TiCu3In4 in P4/mmm was studied in GGA-PBEsol, where its mean atomic volume equals 17 Å3/atom.
Within GGA-PBEsol, Nb7Mo in I4/mmm is found to have a mean atomic volume of 17 Å3/atom.
Within r2SCAN+SOC, Ga4AlN2P3 in R3m is found to have a mean atomic volume of 17 Å3/atom.
Within HSE, niobium disulphide in P42/mnm (2.5 GPa) is found to have a mean atomic volume of 20 Å3/atom.
Within EAM (force field), CoPtAl5 in Cm is found to have a mean atomic volume of 15 Å3/atom.
Within HSE, LuAsTe in P4/nmm is found to have a mean atomic volume of 24 Å3/atom.
Within HSE, pentalithium gallate in P2/m is found to have a mean atomic volume of 8 Å3/atom. When Li5GaO4 (Pbca) is measured, the volume is 9.60 Å³/atom (diffraction).
Ba2Sn3O8 in C2/m was studied in vdW-DF-cx, where its mean atomic volume equals 16 Å3/atom.